Simulation summary

- trigonal GeTaCSn (P3m1, No. 156): PET-OMat-S (machine-learned potential) volume per atom 18.9 Å3/atom
- pyrite-type iron ditelluride: rev-vdW-DF2 volume per atom 20.4 Å3/atom [experiment: FeTe2 (Pnnm): volume 21.44 Å³/atom (diffraction)]